Simulation summary

LAK run on scandium iron gallium germanide (Sc3FeGa3Ge2) (P-62m, #189) finished: calculated energy gap = 0.0 eV
GFN1-xTB (tight binding) run on 2H-WSe2, +1.12% [11-20]/[1-100] shear strain finished: mh* (harmonic average over directions) = 0.770 m0, E_strained − E_unstrained = 0.586 meV per atom, shear stress component = 0.884 GPa; vs observed: WSe2 (1H monolayer, P63/mmc): hole mass = 0.4 m_e (monolayer, doped, scanning SET compressibility)
r2SCAN run on Ru6CoNi3 (P4mm) (remark: doubtful: it includes the strain energy of another functional's geometry) finished: formation energy = 0.2 eV per atom
HSE06 run on intermetallic Ta2IrAl3 (P6_3/mmc, #194), at 16 GPa finished: density of states N(E) averaged over approximately EF ± 0.4 eV = 0.364 states/eV per atom
PBEsol+DMFT run on NbSnPtSe6 (R3) finished: largest lasting magnetic moment of any d shell in the paramagnetic regime = 0.252 μB, largest equal-time local magnetic moment of any d shell = 1.702 μB, mass enhancement m*/m = 1.131
MS0 run on scandium arsenide (Sc3As4) (I-43d, #220) (remark: doubtful: it includes the strain energy of another functional's geometry) finished: formation energy = -1.0 eV per atom
optB88-vdW run on RuNiCu (Imm2), +2.4% uniaxial strain along [010] finished: V/N = 13 A^3/atom
SevenNet-l3i5 (machine-learned potential) run on intermetallic IrNiFe2Ag3 (Cm, #8) finished: bulk modulus = 141 GPa
PBEsol run on Ca2ZnS3 (P-3m1) finished: V/N = 20 A^3/atom
LDA run on titanium molybdenum sulfide (TiMo2S6) (P-31m, #162), at the lattice parameters of TiSn2S6 finished: density of states N(E) averaged over approximately EF ± 0.2 eV = 1.035 states/eV per atom, highest spin moment of any atom = 0.000 μB
DD-PBE0 run on TeSbCl (P3m1) finished: calculated energy gap = 1.5 eV
mTASK run on wolframite-type MgWO4 (P2/c, #13), biaxial ε∥ = +1%, (001) plane finished: electron effective mass = 2.45 m0
r²SCAN+D3(BJ) run on hafnium titanium vanadium selenide (HfTiVSe6) (Cm, #8), uniaxial strain ε = +1.5% along [010] finished: V/N = 23 A^3/atom
PBEsol run on intermetallic MoRu5 (Cmmm, #65), at 6 GPa (remark: doubtful: two programs disagree under PBEsol) finished: optical constant k at λ = 589 nm = 5.387, optical constant k at λ = 193 nm = 2.624
SCAN run on Co2B (P63/mmc) finished: calculated energy gap = 0.0 eV; vs observed: Co2B (I4/mcm): band gap = 0 eV (a metal, no gap)
r²SCAN+rVV10 run on Cr2OTeBr2 (Pmmn, #59), at 1 GPa finished: a-axis lattice constant = 3.329 Å, unit-cell edge length b = 5.192 Å, c-axis lattice parameter = 14.83 Å, ρ = 5.278 g/cc, avg. NN distance rNN = 2.353 Å, average Te-site bond length (4 nearest neighbors) = 2.687 Å
r2SCAN run on hafnium titanium fluoride (HfTiF6) (Fm-3m, #225) finished: V/N = 17 A^3/atom
r2SCAN run on LiBaAgHfS4 (P-42c, #112) finished: mh* (harmonic average over directions) = 0.792 m0, median ħω of optical transitions = 6.010 eV
LDA run on magnesium germanide (MgGe2) (P4_2/mnm, #136) finished: density of states N(E) averaged over approximately EF ± 0.2 eV = 0.552 states/eV per atom
mTASK run on SiI3At (Pmn2_1, #31) finished: mh* (harmonic average over directions) = 1.530 m0
r²SCAN+D3(BJ) run on perfluoronaphthalene (C10F8), at 0.5 GPa finished: V/N = 12 A^3/atom; vs observed: C10F8 (P21/c) at ambient pressure: volume = 11.76 Å³/atom (100 K, diffraction)
LDA run on magnesium copper chloride (MgCu2Cl6) (C2/m, #12) (remark: doubtful: the run may have ended in a false, metastable or unconverged electronic or spin state) finished: net magnetization = 0.0 μB per atom
PET-MAD-S 1.6+D3(BJ) (machine-learned potential) run on C12H12S4 (P2_1/c, #14), at 0.5 GPa finished: V/N = 10 A^3/atom; vs observed: C12H12S4 (P21/c) at ambient pressure: volume = 10.66 Å³/atom (296 K, diffraction)
PBEsol+SOC run on Ba2MnO3 (P-3m1) finished: net magnetization = 0.8 μB per atom